At the r2SCAN+D3(BJ) level, TiZrS2Se2 [C2/m, No. 12] shows a volume of 22.6 A^3/atom.
At the vdW-DF2 level, TiNbMoCu [Pmmm, No. 47] ((001) in-plane biaxial strain of +1%) shows a volume of 16.9 A^3/atom.
According to GGA-PBEsol, In2AlGaP2As2 [Ima2, No. 46] has a volume of 24.0 A^3/atom.
At the GGA-PBEsol level, PtNi4Zn [Cmmm, No. 65] (collinear AFM, moments changing sign from one (001) plane to the next) shows a volume of 11.6 A^3/atom.
At the GGA-PBEsol level, LaCoO3 [R-3c] shows a volume of 10.8 A^3/atom. When LaCoO3 (Pm-3m) is measured, the volume is 11.15 Å³/atom (diffraction).
At the GGA-PBEsol level, MnGe [P6/mmm] shows a volume of 14.5 A^3/atom.
At the r²SCAN level, NbPd6Cu [Amm2, No. 38] ((010) in-plane biaxial strain of +3%) shows a volume of 15.3 A^3/atom.
At the GGA-PBEsol level, LiCoN [Pmn2_1, No. 31] shows a volume of 9.3 A^3/atom.
According to SevenNet-l3i5 (machine-learned potential), BaSrIrO4 [Cmcm, No. 63] has a volume of 15.1 A^3/atom.
According to PET-OMat-S (machine-learned potential), HfBi2 [Pnma] has a volume of 27.0 A^3/atom.
At the r²SCAN level, Ti2TaCu6 [P6/mmm] shows a volume of 13.2 A^3/atom.
At the GGA-PBEsol level, La2YCu3O6 [C2/m, No. 12] ((001) in-plane biaxial strain of +1.5%) shows a volume of 17.0 A^3/atom.